First-principles data

face-centered cubic strontium by r2SCAN+D3(BJ) => volume 55.4 Å³/atom [measured: volume = 56.32 Å³/atom (diffraction)]
NbSnPtS6 (Cm, No. 8), nanosheet, 2-layer-thick film by PBE+D3(BJ) => mean distance to the nearest neighbour 2.430 Å, height between the outermost atoms 8.753 Å, mean spacing of the layers 5.668 Å
RhGe (Pnma), (001) surface, 13.0 Å film by DFT-PBE => density of states within about 0.2 eV of the Fermi level 0.485 states/eV per atom
SnSi4C3Ge2 (R3m, No. 160), antimony dopant on a germanium site (Sb_{Ge}) (site 1 of 2), 1 of 8 replaced by DFT-PBE => density of states within about 0.4 eV of the Fermi level 0.158 states/eV per atom